Simulation summary

Crystal; Symmetry; Case; Theory; Result; expt.
CdHgSTe; No. 156; ε_biax = -0.8% in the (0001) plane; DFT (PBE); cell volume per atom 31 Å³ per atom; -
In4AlN2Sb3; No. 160; -; DFT (PBE); formation energy per atom 0.3 eV per atom; -
SnO2; No. 180; -; rigid-ion Morse (force field); cell volume per atom 24 Å³ per atom; SnO2 (P42/mnm): volume 11.97 Å³/atom (diffraction)
InGa4P5; No. 160; -; PET-OMat-S (machine-learned potential); cell volume per atom 22 Å³ per atom; -